Formula; Space group; System; Method; Remark; Result; measured
HfNiSi₂; No. 31; +1.5% [100] uniaxial strain; DFT (PBE); -; "density of states within about 0.2 eV of the Fermi level 0.290 states/eV per atom; energy relative to the unstrained cell 1.555 meV/atom; uniaxial stress, positive in tension 2.482 GPa"; -
α-GeSe; Pnma; -; rev-vdW-DF2; -; "density 5.335 g/cm³; mean distance to the nearest neighbour 2.585 Å; lattice constant a 11.07 Å; lattice constant b 3.898 Å; lattice constant c 4.374 Å; shortest distance from Ge to another atom 2.585 Å"; density 5.52 g/cm³ (orthorhombic), a = 10.833, b = 3.836, c = 4.395 Å (orthorhombic alpha-GeSe, single crystal, 250.7 K, Pnma setting, single-crystal XRD, on the paper's own axes)
Sc₅In₂N₇; No. 12; ε_biax = +1.6% in the (010) plane; DFT (PBEsol); -; "longest distance from Sc to its first shell of neighbours 2.306 Å; strain normal to the (010) plane -0.776 %"; -
In₅ScN₆; No. 157; constrained to the In₅AlN₆ lattice; PBE0; -; calculated band gap 2.52 eV; -
AuSn2; Fm-3m; on the lattice of AuIn2; DFT (PBE); -; "density of states within about 0.2 eV of the Fermi level 0.529 states/eV per atom; mean Fermi velocity 9.781 10⁵ m/s; elastic constant C11 116.3 GPa; elastic constant C12 75.40 GPa; elastic constant C44 -1.66 GPa"; -
CsCoTiF7; Cmcm; -; PBE+U; -; volume 15.9 Å³ per atom; -
MgCu₂SnTe₄; No. 82; -1.5% [001] uniaxial strain, lateral dimensions fixed; MACE-MPA-0+D3(BJ) (machine-learned potential); -; "energy relative to the unstrained cell 1.232 meV/atom; uniaxial stress, positive in tension -0.910 GPa"; -
Hf₄ZrC₅; No. 166; ε_biax = -1% in the (0001) plane; PET-OMat-S (machine-learned potential); -; volume 12.5 Å³ per atom; -
WMoTe4; P21/m; -1.2% uniaxial strain along [010]; PBE+D3(BJ); -; "density of states within about 0.4 eV of the Fermi level 0.341 states/eV per atom; energy relative to the unstrained cell 1.248 meV/atom; uniaxial stress, positive in tension -1.216 GPa"; -
CaTiO₃; No. 99; -; DFT (LDA); -; "density 4.009 g/cm³; mean distance to the nearest neighbour 1.965 Å; lattice constant a 3.783 Å; lattice constant c 3.935 Å; mean distance from the Ca site to its 8 nearest neighbours 2.555 Å"; CaTiO3 (Pnma): density 4 g/cm³
CaCd2; I4/mmm; -; DFT (PBEsol); -; density of states within about 0.2 eV of the Fermi level 0.421 states/eV per atom; -
FeAs; P63/mmc; -; DFT (r2SCAN); -; "density of states within about 0.4 eV of the Fermi level 0.899 states/eV per atom; spin polarisation near the Fermi level -42.54 %; largest spin moment on one atom 1.586 μB"; FeAs (MnP type, Pnma): ordered moment 0.51 μB (for Fe, double helix)
YScIn₂N₄; No. 10; -; DFT (PBE); -; volume 13.2 Å³ per atom; -
In₂GaFeTe₆; No. 187; -; DFT (PBEsol); -; formation energy -0.04 eV per atom; -
hcp Al; No. 194; ε_biax = -2.4% in the (0001) plane; DFT (PBEsol); without LO-TO splitting; highest zone-center phonon frequency 309 cm⁻¹; -
Li2GeWO6; R-3; +3.6% biaxial strain in the (10-10) plane; DFT (LDA); -; volume 9.9 Å³ per atom; -